Sr2Ni2SnSi3 (Cm) / DFT (PBEsol) / atomic volume: 19 A^3/atom
Bi$_{2}$Sn$_{2}$RbCs (Cm) / DFT (PBEsol) / atomic volume: 41 A^3/atom
Co3Al2Si (P4/mmm) / MACE-MPA-0 (machine-learned potential) / atomic volume: 11 A^3/atom
KHO (P2$_{1}$/c) / hybrid DFT (HSE06) / atomic volume: 14 A^3/atom; vs experiment: volume 14.04 Å³/atom (diffraction)